When Sr2RuSnO6 (space group C2/m) (-0.5% uniaxial strain along [100]) is calculated with PBEsol, the net magnetization is 0.20 μ_B/atom. When Ga2AsSb (space group Pmn21) is calculated with PET-OMat-S (machine-learned potential), the volume is 26.8 Å^3/atom. When copper tin telluride (Cu$_{2}$SnTe$_{3}$) (space group #9) is calculated with r2SCAN, the density is 6.057 g/cc, the mean nearest-neighbour distance is 2.607 Å, the unit-cell parameter a is 7.500 Å, the lattice constant b is 12.97 Å, the unit cell dimension c is 7.517 Å and the β (conventional cell) is 109.5 degrees. As measured, Cu2SnTe3 (cubic, F-43m) has a density of 6.23 g/cm³. We ran PBEsol on BaSrTi$_{2}$O$_{6}$ (BST50) (space group #8) (under biaxial strain of -2% in the (001) plane) and found that its lowest q = 0 optical phonon frequency ν$_{opt}$ (minus sign if imaginary) is 102.0 cm-1. When CsPbI3 (space group P4/mbm) is calculated with PET-OMat-S (machine-learned potential), the enthalpy of formation is -1.15 eV per atom. In experiments on CsPbI3 (Pnma), the formation enthalpy is -538.9 kJ/mol (solution calorimetry in DMSO). We ran r2SCAN on indium aluminum nitride (InAl$_{2}$N$_{3}$) (space group #36) (under biaxial strain of +1% in the (001) plane) and found that its reciprocal of the direction-averaged inverse hole effective mass is 0.632 m_e, its elastic strain energy is 2.785 meV/atom and its mean in-plane stress σ$_{∥}$ (positive = tensile) is 3.913 GPa. When BaSrNbPbO$_{6}$ (space group #47) is calculated with PBEsol, the volume is 15.2 Å^3/atom. When a sheet of VO2 is calculated with PBE, the D(E) averaged from about 0.2 eV below to about 0.2 eV above E$_{F}$ is 0.468 states/eV per atom, the spin polarization near E$_{F}$ is -68.23 % and the largest on-site spin moment is 0.482 Bohr magnetons.